DFT results

Formula  Space group  Case  Theory  Remark  Result  expt.
BaSrHfZrO6  Pmmm  -  DFT (PBE)  -  theoretical smallest direct gap 3.462 eV  -
NiPd<sub>3</sub>GeSi<sub>3</sub>  Pm  -  DFT (r2SCAN)  -  density of states within about 0.2 eV of the Fermi level 0.270 states/eV per atom  -
YScSi2O7  C2/m  C2 order with 67% unlike pairs  DFT (PBEsol)  -  highest zone-centre vibration of the computed cell 1067 cm⁻¹; energy relative to the C2 order with 100% unlike pairs 0.797 meV/atom  -
Sn3SSe2  Immm  -  hybrid DFT (HSE06)  doubtful: the step to a band edge, which was taken from another method's bands, may not hold here  theoretical band gap 0.00 eV  -
hexagonal close-packed Pd  -  -  DFT (PBE)  -  lowest optical phonon at the zone centre (negative if imaginary) 68.42 cm⁻¹  -
Mo4SSe7  Cm  +0.8% uniaxial strain along [010]  PBE+D3(BJ)  doubtful  mean electron effective mass 0.54 m_e  -
ZnAuP<sub>3</sub>  C2/m  +3% uniaxial strain along [100]  SevenNet-0 (machine-learned potential)  -  volume 19.1 Å³/atom  -
rock-salt TiN  Fm-3m  +1.5% biaxial strain in the (001) plane, other dimensions held  MEAM (force field)  without LO-TO splitting  highest zone-center phonon frequency 479 cm-1  -
BaCaTi2O6  No. 225  +2% biaxial strain in the (110) plane  DFT (PBEsol)  without LO-TO splitting  highest zone-center phonon frequency 779 cm-1  -
Hg<sub>3</sub>S<sub>2</sub>Se  P3m1  -  DFT (r2SCAN)  -  volume 27.2 Å³/atom  -
cubic CsPbF3  Pm-3m  -  DFT (PBE)  -  volume 23.5 Å³/atom  volume = 21.77 Å³/atom (diffraction)
normal spinel Al<sub>2</sub>MgO<sub>4</sub>  -  -  DFT (PBEsol)  -  volume 9.5 Å³/atom  volume = 9.87 Å³/atom (diffraction)
SnPbGe2  Pmm2  -  DFT (PBE)  -  density of states within about 0.2 eV of the Fermi level 0.188 states/eV per atom; mean Fermi velocity 5.695 10⁵ m/s  -
AlGaAsSb  R3m  -  r²SCAN+rVV10  -  mean electron effective mass 0.23 m_e  -
MgSnO2  P21/m  -1% uniaxial strain along [010]  r²SCAN0  -  theoretical band gap 3.45 eV  -
In3Al2P3As2  Cm  -0.75% biaxial strain in the (001) plane  PET-OMat-S (machine-learned potential)  -  volume 24.8 Å³/atom  -
ilmenite NbNaO<sub>3</sub>  -  -  MACE-MPA-0 (machine-learned potential)  -  energy relative to the Pm-3m structure -38.23 meV/atom  -
Ni<sub>3</sub>PdCo<sub>3</sub>Fe  P-4m2  -  r²SCAN+rVV10  -  density of states within about 0.2 eV of the Fermi level 0.869 states/eV per atom; spin polarisation near the Fermi level -68.88 %; largest spin moment on one atom 2.881 μB  -
CdHgTe2  P3m1  -  PET-MAD-S 1.6 (machine-learned potential)  -  lowest optical phonon at the zone centre (negative if imaginary) 26.07 cm⁻¹  -
Nb<sub>2</sub>TaAsO<sub>10</sub>  Amm2  -  optB88-vdW  -  theoretical band gap 2.99 eV  -
InSc<sub>2</sub>N<sub>3</sub>  C2/m  C2/m order with 44% unlike pairs  LAK  -  theoretical band gap 1.76 eV  -
hexagonal close-packed Ni  -  -  DFT (PBEsol)  -  volume 10.4 Å³/atom  Ni (Fm-3m): volume = 10.94 Å³/atom (diffraction)
AlNiLa  Pnma  -  DFT (PBE)  -  net magnetic moment 0.00 μB/atom  -
TiSnSi2O8  P3  -  rigid-ion Morse (force field)  -  volume 19.5 Å³/atom  -